Simulation summary

NaO3F (P213) by DFT (PBEsol) -> volume 12 Å³/atom
NaMnAs (P4/nmm) by DFT-LDA -> volume 18 Å³/atom; vs measured: volume = 20.87 Å³/atom (diffraction)
BaCaGa₂Bi₂ (P2/m), uniaxial [100] strain of +2.4% by DFT (PBEsol) -> volume 31 Å³/atom
W₃Re (P2/m), (001)-plane biaxial strain: +2% by DFT (PBEsol) -> volume 16 Å³/atom
Al₃AsSb₂ (P4̄m2), uniaxial [001] strain of +2.25% by DFT (PBE) -> volume 28 Å³/atom
ordered Mg₀.₁₂₅Zn₀.₈₇₅O (Pm) by rigid-ion Morse (force field) -> volume 12 Å³/atom
ordered Na₀.₅Li₀.₅S (P3m1), (0001)-plane biaxial strain: +0.5% by DFT (PBE) -> volume 20 Å³/atom
alpha-LiGaO2 (R-3m) by DFT (PBEsol) -> volume 9 Å³/atom; vs measured: LiGaO2 (Pna21): volume = 10.75 Å³/atom (diffraction)
CrSi2-type WAl₂ (P6₂22) by DFT (PBEsol) -> volume 15 Å³/atom
Sc₂CO (R3̄m) by DFT (PBE) -> volume 12 Å³/atom
beta-silicon nitride, uniaxial [11̄00] strain of -2% by DFT (PBE) -> volume 11 Å³/atom; vs measured: unstrained Si3N4 (P63/m): volume = 10.39 Å³/atom (150 K, diffraction)
MoW₂N₃ (P6̄2c), (112̄0)-plane biaxial strain: +1% by PET-MAD-S 1.6 (machine-learned potential) -> volume 10 Å³/atom